SiO2 (C2/c), -1.6% uniaxial strain along [001]; HSE06@PBE; theoretical lowest direct bandgap: 7.546 eV; vs experiment: unstrained SiO2 (P42/mnm): optical gap = 8.75 eV (single crystal, 290 K, optical absorption threshold)
rhombohedral lanthanum lutetium aluminum oxide (LaLuAl₂O₆) (R32), (0001) biaxial strain, ε = +1.2%; rSCAN; theoretical lowest direct bandgap: 5.365 eV
cubic zinc sulfide, +1% uniaxial deformation along [111]; HSE06@PBE; theoretical lowest direct bandgap: 3.345 eV; vs experiment: unstrained ZnS (zinc blende, F-43m): band gap = 3.68 eV (direct, bulk)
tetragonal zirconium hafnium oxide (ZrHfO₄) (P4̄m2), (001) biaxial strain, ε = +2%; rev-vdW-DF2; theoretical lowest direct bandgap: 3.942 eV
rhombohedral gallium aluminum oxide (GaAlO₃) (R3m), (112̄0) biaxial strain, ε = +1.6%; DFT-PBEsol; theoretical lowest direct bandgap: 2.860 eV; vs experiment: GaAlO3 (alloy, R-3c): band gap = 6.45 eV (film, XPS energy-loss onset)
cubic lead metastannate (Pm3̄m), in the BaSnO₃ lattice; HSE06@PBE; theoretical lowest direct bandgap: 3.136 eV; vs experiment: unstrained PbSnO3 (Fd-3m): band gap = 2.8 eV (powder, UV-vis diffuse reflectance)
rhombohedral yttrium aluminum oxide (YAl₃O₆) (R3); DFT-PBE; theoretical lowest direct bandgap: 5.144 eV
monoclinic BiSbSe₃ (Cm); HSE06@PBE; theoretical lowest direct bandgap: 0.538 eV